Simulation summary

LaY [R3m] was studied in GGA-PBE, where its unit-cell parameter a equals 3.684 Å, its unit cell dimension c equals 53.18 Å, its calculated density equals 5.447 g cm⁻³, its average nearest-neighbour interatomic distance equals 3.601 Å and its minimum atomic pair distance r_min equals 3.540 Å. As substituting for Se in TaWS3Se [P3m1] (1 in 4) was studied in r2SCAN+D3(BJ), where its unit-cell parameter a equals 3.288 Å, its unit cell dimension c equals 12.39 Å, its mean dopant-site bond length (CN = 3) equals 2.545 Å and its change in average atomic volume equals 0.192 %. Within GGA-PBE, ZrSi2N4 [Pm] is found to have a unit-cell parameter a of 7.856 Å, a cell parameter along the b axis of 3.087 Å, a unit cell dimension c of 7.864 Å and a ∠(a, c) of the conventional cell of 114.1 degrees. ordered Sn0.5Ge0.5 [R3m] was studied in GGA-PBEsol, where its unit-cell parameter a equals 4.312 Å, its unit cell dimension c equals 53.68 Å, its calculated density equals 5.514 g cm⁻³, its average nearest-neighbour interatomic distance equals 2.604 Å and its Ge–neighbour distance averaged over the 4 closest atoms equals 2.593 Å. Within GGA-PBEsol, Fe at the Ga position (Fe_Ga) (site 3 of 4) in ordered Ga0.8Al0.2As [R3m] (1 in 12) is found to have a unit-cell parameter a of 4.012 Å, a unit cell dimension c of 49.20 Å, a mean dopant-site bond length (CN = 4) of 2.373 Å and a change in average atomic volume of -0.690 %. Within GGA-PBEsol, Se at the P position (Se_P) in NbAsP [C2/m] (1 in 12) is found to have a unit-cell parameter a of 9.160 Å, a cell parameter along the b axis of 3.334 Å, a unit cell dimension c of 7.594 Å, a ⟨dNN⟩ at the dopant site of 2.396 Å and a change in average atomic volume of 0.824 %. Within GGA-PBE, YGaAlN3 [Cm] is found to have a unit-cell parameter a of 5.858 Å, a cell parameter along the b axis of 10.26 Å, a unit cell dimension c of 5.228 Å, a calculated density of 4.813 g cm⁻³, an average nearest-neighbour interatomic distance of 1.981 Å and a ∠(a, c) of the conventional cell of 90.09 degrees. La2Ir2I [P6_3/mmc] was studied in GGA-PBE, where its unit-cell parameter a equals 4.368 Å and its unit cell dimension c equals 17.74 Å. As substituting for Te (site 2 of 5) in SnGeSb2Te5 [Cm] (1 in 20) was studied in r²SCAN, where its unit-cell parameter a equals 13.60 Å, its cell parameter along the b axis equals 6.142 Å, its unit cell dimension c equals 9.606 Å, its mean dopant-site bond length (CN = 4) equals 2.839 Å and its change in average atomic volume equals -0.929 %. KNaTiO3 [C2/c] was studied in GGA-PBEsol, where its unit-cell parameter a equals 5.761 Å, its cell parameter along the b axis equals 10.99 Å, its unit cell dimension c equals 5.441 Å, its calculated density equals 3.073 g cm⁻³, its average nearest-neighbour interatomic distance equals 2.067 Å and its ∠(a, c) of the conventional cell equals 97.55 degrees. When GaCo (Pm-3m) is measured, a = 2.86 Å (B2). B2 GaCo [Pm-3m] was studied in GGA-PBE, where its unit-cell parameter a equals 2.883 Å, its calculated density equals 8.915 g cm⁻³, its average nearest-neighbour interatomic distance equals 2.497 Å and its minimum atomic pair distance r_min equals 2.497 Å. Within GGA-PBE, Co substituting for Mn in L10 IrMn [P4/mmm] (1 in 16) is found to have a unit-cell parameter a of 2.708 Å, a unit cell dimension c of 3.609 Å, a mean dopant-site bond length (CN = 12) of 2.653 Å and a change in average atomic volume of -0.343 %. Sb at the S position (Sb_S) in PdPtSTe [R3m] (1 in 7) was studied in r2SCAN+D3(BJ), where its unit-cell parameter a equals 3.834 Å, its unit cell dimension c equals 18.97 Å, its mean dopant-site bond length (CN = 3) equals 2.549 Å and its change in average atomic volume equals 1.768 %. Measurements on NbCoSn (F-43m) find a = 5.953 Å (polycrystal, X-ray powder diffraction) and a density of 8.54 g/cm³ (MgAgAs type, X-ray density). NbCoSn [F-43m] was studied in GGA-PBEsol, where its unit-cell parameter a equals 5.891 Å, its calculated density equals 8.790 g cm⁻³, its average nearest-neighbour interatomic distance equals 2.551 Å and its minimum atomic pair distance r_min equals 2.551 Å. HfZr3O8 [Pmm2] was studied in GGA-PBEsol, where its unit-cell parameter a equals 3.580 Å, its cell parameter along the b axis equals 7.159 Å and its unit cell dimension c equals 5.169 Å. Experimentally, SiO2 (C2/c) has a = 8.711, b = 4.864, c = 10.714 Å (moganite, monoclinic I2/a, 100 K, synchrotron X-ray powder diffraction, on the paper's own axes). coesite (SiO2) was studied in GGA-PBE, where its unit-cell parameter a equals 7.263 Å, its cell parameter along the b axis equals 12.54 Å, its unit cell dimension c equals 7.248 Å and its ∠(a, c) of the conventional cell equals 120.0 degrees. Within r²SCAN, Sc substituting for Sr in SrCuSb [P63/mmc] (12.5% Sc) is found to have a unit-cell parameter a of 4.482 Å, a unit cell dimension c of 8.719 Å, a mean dopant-site bond length (CN = 12) of 3.288 Å and a change in average atomic volume of -3.336 %. Within r²SCAN, Au substituting for Hg (site 2 of 3) in MgCd2Hg3Te6 [P3m1] (16.7% Au) is found to have a unit-cell parameter a of 4.621 Å, a unit cell dimension c of 22.45 Å, a mean dopant-site bond length (CN = 4) of 2.751 Å and a change in average atomic volume of -1.584 %. Within GGA-PBEsol, NbCoPb [F-43m] is found to have a unit-cell parameter a of 5.977 Å. Within r²SCAN, Sb at the Sn position (Sb_Sn) in TiSn3S8 [R-3m] (1 in 6) is found to have a unit-cell parameter a of 7.374 Å, a unit cell dimension c of 17.56 Å, a mean dopant-site bond length (CN = 6) of 2.592 Å and a change in average atomic volume of 0.297 %. Ge2SbScSe5 [P3m1] was studied in rev-vdW-DF2, where its unit-cell parameter a equals 3.961 Å, its unit cell dimension c equals 15.98 Å, its calculated density equals 5.406 g cm⁻³, its average nearest-neighbour interatomic distance equals 2.745 Å and its mean layer spacing equals 15.98 Å. Within r2SCAN+rVV10, As at the Te position (As_Te) (site 1 of 4) in ordered W0.75Mo0.25Te2 [P-6m2] (4.17% As) is found to have a unit-cell parameter a of 3.537 Å, a unit cell dimension c of 28.06 Å, a mean dopant-site bond length (CN = 3) of 2.521 Å and a change in average atomic volume of -1.374 %. Ru substituting for Mo (site 2 of 2) in WMo3N4 [P-3m1] (1 in 12) was studied in GGA-PBEsol, where its unit-cell parameter a equals 2.831 Å, its unit cell dimension c equals 11.37 Å, its mean dopant-site bond length (CN = 6) equals 2.218 Å and its change in average atomic volume equals -0.081 %. Within PBE+D3(BJ), As at the S position (As_S) (site 2 of 3) in ordered ZrS1.5Se0.5 [P3m1] (1 in 12) is found to have a unit-cell parameter a of 3.627 Å, a unit cell dimension c of 11.85 Å, a mean dopant-site bond length (CN = 3) of 2.634 Å and a change in average atomic volume of 1.077 %.